Calculated properties

## C₅H₄N₂O₃Se₂ (P1̄, no. 2)
rVV10 results
lowest optical phonon at the zone centre (negative if imaginary): 52.73 cm⁻¹

## ordered Cd₀.₂₅Zn₀.₇₅O (P4̄m2, no. 115)
MACE-MPA-0 (machine-learned potential) results
lowest optical phonon at the zone centre (negative if imaginary): 66.22 cm⁻¹

## MnNi5Cu2 (I4/mmm)
MACE-MPA-0 (machine-learned potential) results
lowest optical phonon at the zone centre (negative if imaginary): 135.9 cm⁻¹

## Ti₂V₂Cu₃ (P3m1, no. 156)
PET-MAD-S 1.6 (machine-learned potential) results
lowest optical phonon at the zone centre (negative if imaginary): 147.9 cm⁻¹

## CeNiPb (P63/mmc)
DFT (r2SCAN) results
lowest optical phonon at the zone centre (negative if imaginary): -76.40 cm⁻¹

## Fe7Ni (Pmmm)
MACE-MPA-0 (machine-learned potential) results
lowest optical phonon at the zone centre (negative if imaginary): 98.49 cm⁻¹

## Pt₂NiSn (P4/mmm, no. 123)
hybrid DFT (HSE06) results
lowest optical phonon at the zone centre (negative if imaginary): 85.82 cm⁻¹

## TiPt₄Cu (F4̄3m, no. 216)
EAM (force field) results
lowest optical phonon at the zone centre (negative if imaginary): -42.14 cm⁻¹

## LiZrPtGa (F4̄3m, no. 216)
DFT-PBEsol results
lowest optical phonon at the zone centre (negative if imaginary): 157.1 cm⁻¹
mean electronic relative permittivity: 17.61
onset of strong absorption (10 per μm): 1.903 eV
reflectance at 589 nm: 56.37 %
refractive index at 589 nm: 6.710
refractive index at 193 nm: 1.288

## Ta4Co3Ni (Amm2)
DFT (r2SCAN) results
lowest optical phonon at the zone centre (negative if imaginary): -26.35 cm⁻¹

## scheelite-type NaO₄I, biaxial ε∥ = -1%, (001) plane
DFT-PBEsol results
lowest optical phonon at the zone centre (negative if imaginary): 84.44 cm⁻¹
mean electronic relative permittivity: 3.390
long-wavelength refractive index (mean over directions): 1.841
expt.: unstrained NaO4I (I41/a): refractive index = 1.743 (powder, at 589 nm, along c, grain immersion in white light)

## AlGa3S4Br4 (Cm)
rVV10 results
lowest optical phonon at the zone centre (negative if imaginary): 44.48 cm⁻¹